Zr₄PtZn (space group #12) by PBE → near-Fermi-level density of states (DOS, window half-width ≈ 0.2 eV) 0.698 states/eV per atom
PbCdTe2 (space group Cm) by PBEsol → volume per atom 30.0 Å³ per atom
RuNiCu₂ (space group #123) by PET-OMat-S (machine-learned potential) → elastic stiffness constant C44 96.47 GPa, Poisson's ratio (Voigt–Reuss–Hill average) 0.356, speed of sound (longitudinal, polycrystalline) 4.923 km s⁻¹, polycrystalline shear wave velocity 2.327 km s⁻¹, θD from the mean sound velocity 338.3 K
LiZnN (space group #14) by SevenNet-l3i5+D3(BJ) (machine-learned potential) → volume per atom 10.9 Å³ per atom [experimental value: LiZnN (F-43m): volume 9.67 Å³/atom (diffraction)]
Hg₂SeTe (space group #156) by PET-OMat-S (machine-learned potential) → volume per atom 33.9 Å³ per atom
PtZrTiS6, sheet, +3% biaxial strain in its plane by r2SCAN → mean nearest-neighbor separation 2.446 Å, out-of-plane distance between the outermost atoms 2.737 Å, shortest S nearest-neighbour distance 2.424 Å, maximum first-shell bond length around sulfur 2.587 Å
ZrMoTe4 (space group P-6m2) by PBE → near-Fermi-level density of states (DOS, window half-width ≈ 0.2 eV) 0.327 states/eV per atom
Ta₃Ru₂Al₃ (space group #25) by PBE → volume per atom 15.9 Å³ per atom
ScAlO3 (space group R3m) by rev-vdW-DF2 → volume per atom 10.5 Å³ per atom [experimental value: ScAlO3 (Pnma): volume 9.30 Å³/atom (293 K, diffraction)]
In2Al2S5O (space group C2), +2% uniaxial strain along [100] by HSE06@PBE → calculated Eg^dir 1.655 eV
CsCdSb (space group #129) by vdW-DF-cx → lowest Γ-point phonon frequency excluding acoustic modes (imaginary reported as negative) 32.32 cm⁻¹
Al₂NP (space group #160), +0.8% uniaxial strain along [1-100] by r²SCAN+D3(BJ)-ATM (remark: without LO-TO splitting) → top zone-centre optical mode 664 cm⁻¹